When Cd$_2$HgSTe$_2$ in Imm2 is calculated with PET-MAD-S 1.6 (machine-learned potential) (remark: without LO-TO splitting), the highest zone-center phonon frequency is 226 cm⁻¹. When CaAg$_2$In in P4/mmm is calculated with vdW-DF-cx (remark: without LO-TO splitting), the highest zone-center phonon frequency is 207 cm⁻¹. We ran r2SCAN meta-GGA on KNa$_2$SbO$_4$ in I$\bar{4}$2m (remark: without LO-TO splitting) and found that its highest zone-center phonon frequency is 719 cm⁻¹. We ran SOGGA on In$_4$P$_3$Sb in Amm2 (remark: without LO-TO splitting) and found that its highest zone-center phonon frequency is 308 cm⁻¹. When Ba$_2$HFCl$_2$ in P$\bar{4}$m2 is calculated with HSE12 (remark: without LO-TO splitting), the highest zone-center phonon frequency is 842 cm⁻¹. When ZnSe in Fm-3m (+3% biaxial strain in the (001) plane) is calculated with HSE03 (remark: without LO-TO splitting), the highest zone-center phonon frequency is 112 cm⁻¹. When unstrained ZnSe (zinc blende, F-43m) is measured, the highest zone-centre phonon is 205 cm⁻¹ (powder, 300 K, Raman scattering). When Ag$_4$NiAu in P4/mmm is calculated with r2SCAN meta-GGA (remark: without LO-TO splitting), the highest zone-center phonon frequency is 212 cm⁻¹. When Be$_2$CdZnS$_4$ in P3m1 is calculated with r2SCAN meta-GGA (remark: without LO-TO splitting), the highest zone-center phonon frequency is 611 cm⁻¹. We ran SevenNet-0 (machine-learned potential) on Mn3Ir in Pm-3n (remark: not the ground state; without LO-TO splitting) and found that its highest zone-center phonon frequency is 230 cm⁻¹. When Mo$_2$PtRh in Cmmm is calculated with GGA-PBEsol (remark: without LO-TO splitting), the highest zone-center phonon frequency is 229 cm⁻¹. We ran BEEF-vdW on InAlS$_3$ in Cmc2$_1$ (remark: without LO-TO splitting) and found that its highest zone-center phonon frequency is 459 cm⁻¹. We ran SevenNet-l3i5 (machine-learned potential) on NiPtCuAl in Pmmm (using the AgPtCuAl cell parameters) (remark: without LO-TO splitting) and found that its highest zone-center phonon frequency is 234 cm⁻¹. We ran r2SCAN meta-GGA on γ′-TaCo$_3$ (remark: without LO-TO splitting) and found that its highest zone-center phonon frequency is 277 cm⁻¹. We ran GGA-PBEsol on InBPAs in Pmm2 (remark: without LO-TO splitting) and found that its highest zone-center phonon frequency is 602 cm⁻¹. When HfZrLi$_2$ in P4mm (using the HfZrAg$_2$ cell parameters) is calculated with MACE-MPA-0 (machine-learned potential) (remark: doubtful: it relaxed to a cell whose proportions differ from the given one's by over 8%; without LO-TO splitting), the highest zone-center phonon frequency is 359 cm⁻¹. We ran GGA-PBEsol on MgHg$_2$MnTe$_4$ in P$\bar{4}$m2 (remark: not the ground state; without LO-TO splitting) and found that its highest zone-center phonon frequency is 262 cm⁻¹.